Calculated properties

HfTi2SiC4 (P3m1); AM05; calculated Eg 0.67 eV
C42H24N16Te2 (No. 2); SCAN+rVV10; calculated Eg 0.00 eV
Mg1 Pt9 Ti2 (No. 123); LDA; calculated Eg 0.00 eV
Nb3 Ru1 (No. 223); PBEsol+DMFT; calculated Eg 0.00 eV
Br4 Ga1 Hg1 (No. 2); TASK; calculated Eg 3.30 eV
Cu1 Ir5 (No. 123), constrained to the Ni5Cu lattice; r²SCAN; calculated Eg 0.00 eV
Sc3Fe2Cu (P4/mmm); GGA-PBEsol; calculated Eg 0.00 eV
2H-AgAlO2; r²SCAN0; calculated Eg 3.94 eV [measured: AgAlO2 (Pna21): band gap = 2.95 eV (powder)]
Si1 Ta2 (No. 140), +1.6% uniaxial strain parallel to [100]; HISS; calculated Eg 0.00 eV [measured: unstrained Si1 Ta2 (I4/mcm): band gap = 0 eV (metallic, no gap)]
Ge2 S1 Sn1 Te2 (No. 164), 3 GPa; HSE; calculated Eg 0.00 eV
C8H7BrSe2 (No. 2); DD-r²SCANH; calculated Eg 2.68 eV
Ba1 Ga2 Se4 (No. 66), biaxially strained by +2.25% in the (010) plane; HSE; calculated Eg 2.81 eV
SnCdZn5O7 (R3m); GGA-PBEsol; calculated Eg 0.00 eV
C1 Cl1 F3 (No. 36), 1.5 GPa; r²SCAN+D3(BJ); calculated Eg 7.19 eV
Ba3 O6 Pd2 Sr1 (No. 5); HSE; calculated Eg 1.91 eV
Ba1 N2 Zr1 (No. 129), -1.5% uniaxial strain parallel to [001]; DSH; calculated Eg 2.30 eV [measured: unstrained Ba1 N2 Zr1 (P4/nmm): band gap = 1.97 eV (polycrystal, optical absorption edge)]